First-principles data

monoclinic Rh₃NiB₂ in C2/m, #12, (100) facet, 16.4 Å film
functional: r2SCAN meta-GGA
specific surface energy: 2.42 J m-2

HfIrSn, (110)-oriented film, about 9 Å thick
functional: GGA-PBEsol
density of states within about 0.2 eV of the Fermi energy: 0.959 states/eV per atom

orthorhombic Hf₃Pt₂PdZnIn₂ in Amm2, #38, (010) facet, 19.3 Å film
functional: HSE06 hybrid DFT
remark: doubtful: it includes the strain energy of another functional's geometry
specific surface energy: 1.87 J m-2

monoclinic MgCd₂HgS₄ in Pm, #6, Sb dopant on a Mg site, 1 in 4
functional: r2SCAN meta-GGA
cell length a: 6.735 Å
b-axis length: 4.251 Å
lattice parameter c: 7.090 Å
mean dopant–neighbour distance over the 4 closest atoms: 2.648 Å
per-atom volume change ΔV/V_0: 2.116 %

tetragonal BaAu₂AgGa in I4̄m2, #119, neutral Au vacancy defect, 25-atom cell
functional: GGA-PBEsol
density of states within about 0.4 eV of the Fermi energy: 0.453 states/eV per atom

orthorhombic Mg₂MnGaN₄ in Pmn2₁, #31, (010) facet, 11.4 Å film
functional: HISS
calculated bandgap: 2.15 eV

La2GeI2 in R-3m
functional: rev-vdW-DF2
cell length a: 4.455 Å
lattice parameter c: 32.37 Å
experimental value: a = 4.465, c = 32.591 Å (diffraction)

orthorhombic Cu₂SiS₃ in Cmc2₁, #36, Bi dopant on a Si site, 1 in 6
functional: SevenNet-l3i5+D3(BJ) (machine-learned potential)
substitutional energy: 1.88 eV

tetragonal NiAgIn₄ in P4/mmm, #123, neutral Ni on the Ag site, 24-atom cell, from the pure elements
functional: r2SCAN+rVV10
formation energy: -0.33 eV

NaBa2O6I in I4/mmm, S substituting for O, 1 in 18
functional: r2SCAN meta-GGA
cell length a: 6.012 Å
lattice parameter c: 8.424 Å
avg. dopant–NN distance: 2.327 Å
per-atom volume change ΔV/V_0: 5.137 %

tetragonal Au₂In₃Sn in P4̄m2, #115, neutral In on the Au site, 24-atom cell
functional: r2SCAN meta-GGA
density of states within about 0.4 eV of the Fermi energy: 0.330 states/eV per atom

IrB2 in Pmmn
functional: r2SCAN meta-GGA
volume: 9.6 Å^3/atom